DFT results

Within GGA-PBE, Ag3CuNi2Sn2 (P-4m2) (+1.6% uniaxial strain along [100], other dimensions held) is found to have a density of states N(E) averaged over approximately E_F ± 0.2 eV of 0.461 states/eV per atom, an energy relative to the unstrained structure of 2.057 meV per atom and a uniaxial stress (tension positive) of 2.362 GPa. Within GGA-PBE, hexagonal PtPb (+1% biaxial strain in the (10-10) plane) is found to have a density of states N(E) averaged over approximately E_F ± 0.2 eV of 0.529 states/eV per atom, a mean Fermi velocity ⟨v_F⟩ of 7.346 10⁵ m/s, an energy relative to the unstrained structure of 1.821 meV per atom and a mean in-plane stress σ_∥ (positive = tensile) of 1.265 GPa. Within WC, IrPt (R-3m) (+1.5% biaxial strain in the (10-10) plane) is found to have a density of states N(E) averaged over approximately E_F ± 0.2 eV of 1.413 states/eV per atom and a mean Fermi velocity ⟨v_F⟩ of 4.575 10⁵ m/s. HfW₂MoSi₄ (Pmmm, No. 47) (at 10 GPa) was studied in GGA-PBE, where its density of states N(E) averaged over approximately E_F ± 0.2 eV equals 0.524 states/eV per atom. tetragonal perovskite SRO (I4/mcm, No. 140) was studied in LAK, where its density of states N(E) averaged over approximately E_F ± 0.2 eV equals 0.238 states/eV per atom, its degree of spin polarisation around E_F equals -90.38 % and its maximum atom-resolved spin moment equals 1.444 μB. Experiment gives SrRuO3 (Pnma) an ordered moment of 1.4 μB (for Ru, neutron powder diffraction). L11 CuPt was studied in r²SCAN, where its density of states N(E) averaged over approximately E_F ± 0.2 eV equals 0.395 states/eV per atom and its mean Fermi velocity ⟨v_F⟩ equals 7.909 10⁵ m/s. Within r²SCAN, CuRuRhNiAl₄ (Pmm2, No. 25) (+0.75% shear strain between [100] and [010]) is found to have a density of states N(E) averaged over approximately E_F ± 0.2 eV of 0.430 states/eV per atom, an energy relative to the unstrained structure of 0.297 meV per atom and a tangential stress of 0.982 GPa. Within r²SCAN, ZrRuSi₂ (Pmc2₁, No. 26) is found to have a density of states N(E) averaged over approximately E_F ± 0.2 eV of 0.433 states/eV per atom.